Simulation summary

- orthorhombic H5NCl2 (Imm2, No. 44): LDA ΔEf -0.92 eV atom⁻¹
- AgAl3Sb2Te2 (P-4m2): PET-MAD-S 1.6 (machine-learned potential) volume 30.2 Å³ per atom
- orthorhombic PdTa4 (Fmmm, No. 69): r²SCAN volume 17.3 Å³ per atom
- LiCd2GaS4 (I-42m), +1.5% biaxial strain in the (001) plane: LDA volume 21.7 Å³ per atom
- tetragonal Al4IrSrSi2 (P4/mmm, No. 123): PBEsol density of states within about 0.2 eV of the Fermi energy 0.227 states/eV per atom, modulus of rigidity (Hill average) 56.12 GPa, Hill Young's modulus EH 141.4 GPa, stiffness matrix element C11 168.8 GPa, stiffness matrix element C12 58.41 GPa, stiffness matrix element C13 65.33 GPa
- tetragonal SnPtBaSi2 (I4mm, No. 107): mBEEF volume 21.8 Å³ per atom
- orthorhombic Cd2BeO3 (Imm2, No. 44), on the lattice of BeMg2O3: LDA (remark: doubtful) one-third of the trace of the high-frequency dielectric tensor 5.468, isotropically averaged refractive index n(λ → ∞) 2.338
- tetragonal Hf4CO3 (P4/mmm, No. 123): PBEsol volume 11.7 Å³ per atom
- tetragonal Ni2ZrSi2 (I4/mmm, No. 139): AM05 volume 13.4 Å³ per atom; vs experiment: volume = 13.61 Å³/atom (diffraction)
- orthorhombic MoTi5 (Cmmm, No. 65): LDA (VWN) density of states within about 0.2 eV of the Fermi energy 1.466 states/eV per atom
- LaMgAuAg (R3m): r²SCAN ρλ figure of merit for basal-plane transport 10.05 10⁻¹⁶ Ω m², ρλ figure of merit for c-axis transport 20.44 10⁻¹⁶ Ω m²
- MgAl2S4 (R-3m): evGW0@r2SCAN theoretical bandgap energy 3.82 eV; vs experiment: MgAl2S4 (Pnma): band gap = 4.33 eV (single crystal, 13 K, optical absorption)
- trigonal SnGa2Ni2 (P-3m1, No. 164): r²SCAN ab-plane electron-phonon resistivity at 300 K 10.05 uOhm cm, e-ph resistivity at 300 K (I ∥ c) 14.82 uOhm cm, electron-phonon interaction constant lambda 0.247, electronic MFP λe (T = 300 K) 13.65 nm
- Sn4As7N (R3): HSEsol volume 21.6 Å³ per atom
- cubic Al3Cu (Pm-3m, No. 221): r2SCAN+rVV10 volume 14.6 Å³ per atom
- cubic Co8N (Fm-3m, No. 225), +3% shear strain between [001] and [110]: LDA density of states within about 0.2 eV of the Fermi energy 1.221 states/eV per atom, spin polarization ratio near the Fermi energy -52.37 %, max. atomic spin moment ms 1.824 Bohr magnetons
- tetragonal SiS2 (P4_2/nmc, No. 137), on the lattice of GeS2: HSE06+D3(BJ) theoretical bandgap energy 2.62 eV
- CaTaN2 (R-3m): HISS lowest optical-branch frequency at the BZ center (negative for an imaginary mode) 175.2 cm^-1
- orthorhombic Al6P3As2Sb (Pmm2, No. 25): PBEsol modulus of rigidity (Hill average) 39.79 GPa, Hill Young's modulus EH 101.5 GPa, isotropic Poisson ratio (VRH) 0.275, empirically estimated Vickers hardness 6.009 GPa, longitudinal sound velocity vl (polycrystalline) 6.298 km/s
- hexagonal Al4SiC4, +1.5% uniaxial strain along [11-20]: r²SCAN εs 14.7
- L12 Ni3Pt (Pm-3m, No. 221), +1.5% biaxial strain in the (001) plane, other dimensions held: PBEsol (remark: without LO-TO splitting) ω_max(Γ) 248 cm^-1
- cubic AgAuCaLa (F-43m, No. 216): PBEsol intrinsic resistivity at 300 K 25.9 uOhm cm
- rhombohedral Ag3Ni2 (R-3m, No. 166): LDA (remark: doubtful: it includes the strain energy of another functional's geometry) ΔEf 0.29 eV atom⁻¹
- hexagonal CdS, -2% uniaxial strain along [0001]: AM05 (remark: doubtful) one-third of the trace of the high-frequency dielectric tensor 6.073, isotropically averaged refractive index n(λ → ∞) 2.464; vs experiment: unstrained CdS (wurtzite, P63mc): electronic permittivity = 5.31, refractive index = 2.529
- orthorhombic Zn3Ag3Pd2CoSc3 (Imm2, No. 44): PET-OMat-S (machine-learned potential) vt (polycrystal) 1.450 km/s, ΘD (elastic) 192.1 K
- orthorhombic Mo3V (Immm, No. 71): r²SCAN (remark: without LO-TO splitting) ω_max(Γ) 288 cm^-1
- orthorhombic CdB2O4 (Cccm, No. 66): HSE06 theoretical direct band gap 4.922 eV
- monoclinic CoBr3 (C2/m, No. 12), on the lattice of IrBr3: HSE06 theoretical bandgap energy 2.42 eV
- rhombohedral ZnGaInO4 (R3m, No. 160), -3% biaxial strain in the (11-20) plane: TASK theoretical direct band gap 2.736 eV; vs experiment: unstrained ZnGaInO4 (R-3m): band gap = 3.5 eV (single crystal)
- tetragonal W2Ta3 (I4/mmm, No. 139), on the lattice of Ta3Nb2: PBEsol ab-plane electron-phonon resistivity at 300 K 9.859 uOhm cm, e-ph resistivity at 300 K (I ∥ c) 15.36 uOhm cm, electron-phonon interaction constant lambda 0.542, electronic MFP λe (T = 300 K) 6.994 nm; vs experiment: unstrained Ta0.6W0.4 (alloy, Im-3m): resistivity = 31 μΩ cm (polycrystal, powder metallurgy, read from smoothed curve)
- ZnAs (Pbca), -1.6% uniaxial strain along [010]: PBEsol strain energy per atom 1.761 meV/atom, stress along the uniaxial loading direction (positive for tension) -1.851 GPa
- CdI2-type HfSe2, -0.8% uniaxial strain along [11-20]: r2SCAN+D3(BJ) volume 25.0 Å³ per atom